According to G0W0 from r2SCAN, ordered In₀.₅GaAl₀.₅O₃ (Pna2₁, orthorhombic) has a quasi-particle gap from single-shot GW of 4.97 eV.
At the r2SCAN level, C4 Th5 (R-3m, rhombohedral) shows an average volume per atom of 22 A^3/atom.
As measured, In1 Li1 S2 (Pna21) has a band gap of 3.56 eV (295 K, optical transmittance). At the HSE06 with spin-orbit coupling level, In1 Li1 S2 (Pna2₁, orthorhombic) shows a calculated energy gap of 3.3 eV.
At the r2SCAN level, C1 Mg2 Sc6 (Fm-3m, cubic) (remark: the magnetic order is undecided) shows a magnetic moment of 0.1 μ_B/atom.
At the G0W0 from r2SCAN level, Ca2 O4 Ti1 (Pbam, orthorhombic) (atoms: as cut) shows a quasi-particle gap from single-shot GW of 4.87 eV.
According to PBEsol, Cu1 Ga3 Pr2 (P3m1, trigonal) has a modulus of rigidity of 40 GPa and a Young's modulus of 102 GPa.
According to r2SCAN+rVV10, KSbSe2 (P-1) has a magnetic moment of 0.0 μ_B/atom.
According to r2SCAN, a (10-1)-oriented Er3 Pd1 Sn3 surface (C2/m, monoclinic) has a surface energy γ of 1.1 J/m^2.
According to r2SCAN, Al72 Bi1 N23 O72 (P3m1, trigonal) has a magnetic moment of 0.0 μ_B/atom.
At the r2SCAN level, Fe7 N2 Pt1 (Fm-3m, cubic) shows a largest local moment of 3.12 μ_B, a spontaneous magnetization of 2.04 T, a magnitude of the spin polarisation P at the Fermi energy of 46 % and an energy advantage of parallel spin alignment over the best alternative arrangement of 94 meV per magnetic atom.
According to the study of a defect (r2SCAN, against HSE06's band edges), Cr at the Sn position (Cr_Sn) in ordered BeSn₀.₅Ge₀.₅As₂ (I-4, tetragonal) has a ΔHf of the defect at EF = E_VBM + Eg/2 in its most favorable growth limit of 1.17 eV and a mid-gap defect formation energy minimised over sites and allowed chemical potentials of 1.17 eV.
According to r2SCAN, a (110)-oriented chalcopyrite CdGeAs₂ surface has a surface energy γ of 0.6 J/m^2.